Simulation summary

compound; space group; system; theory; remark; result; observed
Sb2Te3; R-3m; As substituting for Te (6-fold site), 4.76% As; PBE+D3(BJ); -; "lattice parameter along the a axis 4.244 Å; lattice parameter c 30.00 Å; doped-site bond distance d_avg, averaged over the 6 nearest neighbours 2.958 Å; ΔV_atom/V_atom -0.857 %"; -
Sr₂F₃Cl; R3m; -; PBE; -; "lattice parameter along the a axis 4.175 Å; lattice parameter c 24.71 Å; mass per unit volume 3.576 g/cc; mean nearest-neighbour (NN) spacing 2.530 Å; shortest interatomic distance 2.390 Å"; -
RuSi; P6̄m2; -; PBEsol; -; "lattice parameter along the a axis 2.897 Å; lattice parameter c 3.597 Å; mass per unit volume 8.201 g/cc; mean nearest-neighbour (NN) spacing 2.456 Å; Ru–neighbour distance averaged over the 6 closest atoms 2.456 Å"; RuSi (FeSi type, P213): density 8.25 g/cm³
RuCuAl₄; R3̄m; -; PBE; -; "lattice parameter along the a axis 4.116 Å; lattice parameter c 20.43 Å"; -
AlBP₂; -; two-dimensional (2D) nanosheet; PBEsol; -; "lattice parameter along the a axis 3.481 Å; b lattice parameter 6.328 Å; vertical height h between the lowest and highest atoms 0.000 Å"; -
FePd; R3̄m; -; PBEsol; -; "lattice parameter along the a axis 2.677 Å; lattice parameter c 12.88 Å; mass per unit volume 10.12 g/cc; mean nearest-neighbour (NN) spacing 2.645 Å; shortest interatomic distance 2.645 Å"; -
ZnGeO3; C2/m; -; PBEsol; doubtful; lattice parameter along the a axis 12.90 Å; -
NbMoSe₃Te; P3m1; Sc_{Nb} defect, 1 out of 4; r2SCAN+rVV10; -; "lattice parameter along the a axis 3.460 Å; lattice parameter c 13.30 Å; doped-site bond distance d_avg, averaged over the 6 nearest neighbours 2.748 Å; ΔV_atom/V_atom 1.466 %"; -
Ni₄AlAs₃; P6̄m2; Hg_{Al} defect, 1 out of 4; PBEsol; -; "lattice parameter along the a axis 3.610 Å; lattice parameter c 9.914 Å; doped-site bond distance d_avg, averaged over the 6 nearest neighbours 2.550 Å; ΔV_atom/V_atom 1.586 %"; -
orthorhombic HgO; -; -; r2SCAN+D3(BJ); -; "lattice parameter along the a axis 6.640 Å; b lattice parameter 5.528 Å; lattice parameter c 3.541 Å"; a = 6.613, b = 5.521, c = 3.522 Å (diffraction, on the paper's own axes)
Mo3CP2; R32; Ta substituting for Mo, 8.33% Ta; PBEsol; -; "lattice parameter along the a axis 5.424 Å; lattice parameter c 9.150 Å; doped-site bond distance d_avg, averaged over the 6 nearest neighbours 2.397 Å; ΔV_atom/V_atom 0.830 %"; -
brannerite-type CdV2O6; C2/m; -; PBEsol; -; "lattice parameter along the a axis 9.387 Å; b lattice parameter 3.542 Å; lattice parameter c 6.953 Å; mass per unit volume 4.855 g/cc; mean nearest-neighbour (NN) spacing 1.784 Å; β (conventional cell) 113.4 degrees"; a = 9.37, c = 6.955 Å (powder X-ray diffraction, on the paper's own axes), density 4280 kg/m³